Formula & Symmetry & System & Theory & Remark & Result & expt. \\
\hline
KSr2Ni2Ir4Si4As2 & I4/mmm & - & r²SCAN & - & calculated density 8.01 g/cc; ΔE vs. competing phases 119 meV/atom; energy of cohesion 5.13 eV atom⁻¹; DOS at E_F 0.34 per eV per atom & - \\
Cl2 H1 K3 O6 Pt1 S2 & Cmc2₁, #36 & - & r²SCAN & - & calculated density 3.27 g/cc; ΔE vs. competing phases 46 meV/atom; energy of cohesion 4.00 eV atom⁻¹ & - \\
CoNi2 & P-3m1 & (0001) surface, slab: large & RPBE & - & DFT (RPBE) adsorption energy for O* 0.53 eV & - \\
alpha-ZrW₂O₈ & - & - & r²SCAN & - & self-trapped hole (STH) level above E_v 2.67 eV; stabilisation energy of the self-trapped hole relative to the delocalised hole 1.04 eV & - \\
Hf1 O6 Pb2 & Pbcn, #60 & (310) surface plane & r²SCAN & - & surface energy γ 1.14 J/m² & - \\
La4Ge3 & I-43d & - & r²SCAN+rVV10 & - & calculated density 6.29 g/cc; energy of cohesion 5.14 eV atom⁻¹; DOS at E_F 0.028 per eV per atom & - \\
Zn9Mn9N17 & P3m1 & - & r²SCAN & - & highest magnetic moment on any atom 2.93 μB; μ_0M_s 0.66 T; FM stabilisation energy against the most favourable competing order -23 meV per magnetic atom & - \\
C1 O5 Sm2 & Pbcn, #60 & - & HSE & 4f levels left out & calculated energy gap 6.04 eV & - \\
monoclinic Cu₂SiS₃ & Cc, #9 & - & HSE & - & calculated E_g (direct) 2.48 eV & band gap = 2.56 eV (powder) \\
Al1 N3 Nd2 & C2/c, #15 & (023) surface plane & r²SCAN & - & surface energy γ 1.39 J/m² & - \\
SrO₂·8H₂O & P2/c, #13 & - & HSE & - & calculated E_g (direct) 5.63 eV; calculated SOC-corrected band gap 5.60 eV & - \\
Ag2 Br4 Zn1 & Fd3̄m, #227 & - & r²SCAN+U, scaled to measurement & - & r²SCAN+U emission energy E_em of Mn²⁺ 2.46 eV & - \\
Co1 Ga4 Ni2 & I4/mmm, #139 & - & r²SCAN & - & highest magnetic moment on any atom 1.07 μB; μ_0M_s 0.15 T; spin polarization ratio at the Fermi energy (absolute value) 13 %; FM stabilisation energy against the most favourable competing order 12 meV per magnetic atom & - \\
S2 Th1 & P3̄m1, #164 & - & r²SCAN+rVV10 & - & calculated density 5.50 g/cc; energy of cohesion 6.29 eV atom⁻¹ & S2 Th1 (Pnma): density = 7.3 g/cm³ (pycnometry), cohesive energy = 6.15 eV per atom (heats of formation) \\
Ba1 F6 Sn1 & R3̄, #148 & - & HSE & - & calculated energy gap 7.85 eV & - \\
O17 V7 Zn1 & P1̄, #2 & - & r²SCAN & - & bulk modulus B 49 GPa & - \\
C3 Si1 Ta4 & P6₃/mmc, #194 & - & r²SCAN & - & atomic volume 12.4 Å^3/atom & - \\
X2-Lu₂SiO₅ & C2/c, #15 & - & r²SCAN & - & calculated density 7.38 g/cc; ΔE vs. competing phases -12 meV/atom; energy of cohesion 7.02 eV atom⁻¹ & density = 7.4 g/cm³ (Ce-activated scintillator) \\
Cs1 Ir4 Nd1 Si4 & P4/nmm, #129 & - & r²SCAN & 4f moments left out & total magnetic moment per atom 0.00 μB per atom & - \\
Co1 Re1 Ta2 & Fm3̄m, #225 & (331) surface plane & r²SCAN & - & work function φ 4.24 eV & - \\
C1 F12 O2 Te2 & C2/m, #12 & (110) surface plane & r²SCAN+rVV10 & - & surface energy γ 0.12 J/m² & - \\
Mn4 O24 P6 Sr1 & R3̄, #148 & - & r²SCAN+U & - & formation energy -2.33 eV atom⁻¹ & - \\
As2 Ca1 Cd1 Mg1 & P3m1, #156 & - & r²SCAN & - & calculated energy gap 1.21 eV & - \\
Bi2 S1 Se2 & Pnma, #62 & interstitial H (Hᵢ) & r²SCAN+rVV10, against HSE06's band edges & - & energy separation between the deepest defect level and the nearest band edge 0.14 eV; donor ionisation energy (E_C − E_D) 0.14 eV; acceptor ionisation energy (E_A − E_V) 1.40 eV; ΔE_form(H_i, q = +1) at the VBM -0.14 eV & - \\
GaAlSb2 & P-4m2 & - & r²SCAN+rVV10 & - & calculated energy gap 0.74 eV & - \\
Bi3 Nb2 Sc3 & P6₃/mcm, #193 & - & r²SCAN+rVV10 & - & calculated density 8.73 g/cc; ΔE vs. competing phases 228 meV/atom; energy of cohesion 4.65 eV atom⁻¹; DOS at E_F 0.35 per eV per atom & - \\
O32 Si7 Zr9 & I4̄2m, #121 & - & r²SCAN & - & calculated density 4.70 g/cc; ΔE vs. competing phases 54 meV/atom; energy of cohesion 7.05 eV atom⁻¹ & - \\
SrBi2O4 & C2/m & - & r²SCAN+U & - & atomic volume 19.0 Å^3/atom & - \\
PrLuO2I2 & P4mm & - & HSE & 4f levels left out & calculated energy gap 4.11 eV & - \\
MgIn2S4 & Pnma & - & r²SCAN+rVV10 & - & calculated density 4.11 g/cc; energy of cohesion 3.79 eV atom⁻¹ & MgIn2S4 (spinel, Fd-3m): density = 4.132 g/cm³ (X-ray density) \\
Cu1 N2 O6 & Pbca, #61 & - & r²SCAN+U+rVV10 & - & bulk modulus B 41 GPa & - \\
F14 Ni2 Zn3 & R3̄, #148 & - & r²SCAN+rVV10 & - & atomic volume 11.5 Å^3/atom & - \\